DFT results

With r²SCAN, we obtain for NiZnAs (space group P4/nmm) a ρλ along the c-axis of 13.22 10⁻¹⁶ Ω m².
Calculations on Ag₃Al₅ (space group Pmm2) with r²SCAN yield an electronic DOS in a window of about ±0.2 eV centered on the Fermi energy of 0.277 states/eV per atom.
Calculations on In₃RhGa₂ (space group Immm) with HSE yield a ΔH_f of -0.24 eV/atom.
Calculations on ScCuSeTe (space group R3̄m) with GGA-PBEsol yield a harmonic average of the effective mass of holes over crystal directions of 0.272 m₀.
With r²SCAN, we obtain for Lu₂OSeF₂ (space group R3̄m) a harmonic average of the effective mass of holes over crystal directions of 0.639 m₀.
With HSE, we obtain for Hg₃STe₂ (space group C2) (remark: doubtful: two programs disagree under PBEsol) a lattice constant a of 7.848 Å and an average distance from S to its 2 nearest neighbors of 2.373 Å.
Calculations on Mg₂V₂IBr₇ (space group Cm) with rVV10 (remark: not the ground state) yield a net spin moment of 0.50 Bohr magnetons per atom.
Calculations on CsCl-type CaTe (at 1.5 GPa) with HSE (remark: doubtful: the gap is so narrow that the bands may be crossed or inverted) yield a computed E_gap of 0.13 eV. Measurements on CaTe (Fm-3m) at ambient pressure find an optical gap of 4.1 eV.
With MS1, we obtain for NiCu₄Sn (space group F4̄3m) a computed E_gap of 0.00 eV.
With r²SCAN, we obtain for ordered Al₀.₂₅In₀.₇₅N (space group P4̄3m) (on the lattice of ScIn3N4) an average nearest-neighbor distance of 2.064 Å and an average of the 4 shortest interatomic distances from the Al site of 1.972 Å.
With HSE03, we obtain for MgLaRhGe₂ (space group I4̄m2) a computed E_gap of 0.00 eV.
Calculations on TaNi₅ (space group P6̄2m) (-3% uniaxial strain along [0001]) with HSE yield an electronic DOS in a window of about ±0.2 eV centered on the Fermi energy of 0.459 states/eV per atom, an E_strain of 9.537 meV atom⁻¹ and an axial stress under uniaxial loading (tensile positive) of -9.206 GPa.